Crystal & Symmetry & System & Theory & Remark & Result & measured \\
\hline
rhombohedral VTaC2 & #166 & (11-20) face, slab thickness = 9.2 Å & BLYP & - & E_vac − EF 3.6 eV & - \\
2H-WSSe & - & freestanding sheet, 2-layer stack & HSE06 & doubtful & electron affinity (EA) 4.6 eV & - \\
rock-salt TlCl & Fm-3m & neutral Cl vacancy, 32-atom cell & PBEsol & doubtful: the k-mesh, or the interpolation on it, may be too coarse & theoretical largest gap near EF 1.379 eV & undoped TlCl (CsCl structure, Pm-3m): band gap = 3.25 eV (4.2 K, indirect, X6+ to R6-) \\
monoclinic InSe & C2/m & sheet, 2 layers & PBE+D3(BJ) & - & electron affinity (EA) 4.0 eV & InSe (layered, R3m): electron affinity = 4.45 eV (few layers) \\
tetragonal GaAlIn2Sb4 & #82 & - & PET-OMAD-S (machine-learned potential) & - & bulk modulus K 45 GPa & - \\
rhombohedral Al3Ag & #166 & (010) face, slab thickness = 4.3 Å & vdW-DF-C09 & doubtful: it includes the strain energy of another functional's geometry & γ_surf 1.3 J/m2 & - \\
D023 ZrAl3 & I4/mmm & Hg substituting for Al (site 3 of 3), 8.33% Hg & WC & - & DOS near EF (about ±0.4 eV) 0.304 states/eV per atom & - \\
rhombohedral ZnCdSeTe & #160 & neutral V(Cd), cell size N_atoms = 28 & PBE & - & average outward breathing displacement of the defect's nearest neighbours -0.174 Å; largest atomic shift in the host crystal 0.189 Å & - \\
Pb4SnS2Se3 & C2/m & neutral Pb vacancy (site 2 of 2), 30-atom cell, from the pure elements & MACE-MPA-0 (machine-learned potential) & - & formation energy 1.2 eV & - \\
HfZrO4 & I41/a & - & PBEsol & - & volume per atom 11 Å³/atom & - \\
diamond-cubic Ge & #227 & (111) face, H-terminated 16.4 Å slab & PBEsol & - & E_surf with the bulk solid and H2 molecules as reference states 0.314 J/m2 & - \\
PdMg & - & thin (110)-oriented layer, roughly 9 Å in thickness, outermost Mg sites occupied by Ca & PBE & - & theoretical Eg 0.0 eV & - \\
monoclinic TiGeSi & #15 & (001) face, slab thickness = 6.5 Å & PBE & - & DOS near EF (about ±0.2 eV) 0.981 states/eV per atom & - \\
CoNiCu & P3m1 & (11-20) surface, 6.2 Å film & PET-OMat-S (machine-learned potential) & - & γ_surf 2.2 J/m2 & - \\
NbW3S8 & Pmm2 & As substituting for S (site 3 of 4), 1 in 16 & PBE+D3(BJ) & - & ΔE_sub 2.1 eV & - \\
cotunnite-type CaH2 & Pnma & Lu substituting for Ca, 1 in 8 & WC & doubtful: it includes the strain energy of another functional's geometry & ΔE_sub 0.6 eV & - \\